InLi₂La (Fm-3m), P = 2 GPa by GGA-PBEsol (remark: without LO-TO splitting) => highest zone-center phonon 332 cm-1
RbV2O5 (Pmmn) by GGA-PBE (remark: doubtful) => electron effective mass 4.73 m_e
Ge₃Si₃N₈ (C2), -1% uniaxial deformation along [100] by HSE06@PBE => calculated band gap 4.2 eV
Sn₅Ge₁₁ (Pm), under biaxial strain of -0.8% in the (001) plane by PET-OMat-S (machine-learned potential) => energy relative to the unstrained cell 1.175 meV/atom, mean in-plane stress, positive in tension -0.854 GPa
Sr₄As₂O (I4/mmm) by GGA-PBE (remark: doubtful: it includes the strain energy of another functional's geometry) => formation energy -1.6 eV/atom
copper(I) iodide (P3m1) by LDA => volume 25 Å³/atom [expt.: CuI (F-43m): volume 29.08 Å³/atom (diffraction)]
SrBaOSe (P4/mmm) by HSE06@PBE => calculated band gap 3.2 eV
CuAu-ordered Ga₂SbAs, under biaxial strain of -1.6% in the (100) plane by PET-OMat-S (machine-learned potential) (remark: without LO-TO splitting) => highest zone-center phonon 240 cm-1
GaB2As3 (Imm2) by GW (G₀W₀@PBEsol) => calculated band gap 1.1 eV
TiZr₂HfO₈ (Pm), +3.6% uniaxial deformation along [100] by HSE03 => calculated band gap 4.6 eV
Ba₃B₂As₄ (P2₁2₁2₁), under biaxial strain of -2% in the (010) plane by GGA-PBEsol => electron effective mass 0.52 m_e
Nb₂Ta₂HfSi₅ (R3m) by SevenNet-0 (machine-learned potential) (remark: doubtful: it relaxed to a cell whose proportions differ from the given one's by over 8%) => elastic constant C44 100.2 GPa, Poisson's ratio (Hill average) 0.392, longitudinal speed of sound in a polycrystal 4.761 km/s, transverse speed of sound in a polycrystal 2.009 km/s, elastic Debye temperature 262.2 K